First-principles data

[BLYP] Ti4S3O3 in #5: density of states within about 0.2 eV of the Fermi level = 0.607 states/eV per atom, spin polarisation near the Fermi level = -16.27 %, largest spin moment on one atom = 0.296 μB
[DFT (r2SCAN)] BaSe3 in Cmcm: volume = 34.3 Å³ per atom; vs measured: BaSe3 (P-421m): volume 28.15 Å³/atom (diffraction)
[DFT-LDA] Rb2PtP2 in #63: volume = 26.7 Å³ per atom
[DFT (r2SCAN)] Zn2GeSiSbAs3 in #1: density = 5.127 g/cm³, mean distance to the nearest neighbour = 2.427 Å, lattice constant a = 5.745 Å, lattice constant b = 5.768 Å, lattice constant c = 6.939 Å, mean distance from As to its 4 nearest neighbours = 2.442 Å